Calculated properties

1. Heusler Co2MnSi in Fm-3m, +4.5% shear strain between [110] and [001]: PBE net magnetization 1.2 μ_B/atom; vs observed: unstrained Co2MnSi (Heusler L2_1, Fm-3m): saturation moment per atom = 1.25 μB (low temperature magnetometry)
2. MoOS in F-43m, +5.4% shear strain between [001] and [110]: PBEsol net magnetization 0.7 μ_B/atom
3. K2Ni6O7 in P42/mnm: PBE+U net magnetization 0.0 μ_B/atom
4. PtNi2 in I4/mmm, on the lattice of PtCu2: PBE net magnetization 0.6 μ_B/atom